First-principles data

According to PET-MAD-S 1.6 (machine-learned potential), TaP in P-6m2 has a bulk modulus of 163 GPa. When TaP (I41md) is measured, the bulk modulus is 225 GPa (synchrotron XRD in a diamond anvil cell). According to GGA-PBEsol, Pb2SSe in P3m1 has a formation energy of -0.4 eV per atom. At the PET-OMat-S (machine-learned potential) level, monoclinic LaTaO4 (-1.5% uniaxial deformation along [100]) shows an energy relative to the unstrained cell of 1.292 meV/atom and a uniaxial stress, positive in tension of -2.086 GPa. According to GGA-PBEsol, Hf2GeSn in R3m has a volume of 21 Å³ per atom. According to PBEsol+U, Bi2IrAlO6 in P4/mmm has a calculated band gap of 0.0 eV. At the PET-OMAD-S (machine-learned potential) level, HfWCSi in R3m shows a lowest optical phonon at the zone centre (negative if imaginary) of 114.1 cm⁻¹. According to GGA-PBE, a 2D sheet of MoSTe has a lowest optical phonon at the zone centre (negative if imaginary) of 157.3 cm⁻¹. At the RPBE level, TiTaO4 in P-4m2 (at 12 GPa) shows a volume of 10 Å³ per atom.